Computed values

- INbSe in F-43m: r²SCAN volume 27 Å³/atom; vs measured: volume = 25.95 Å³/atom (diffraction)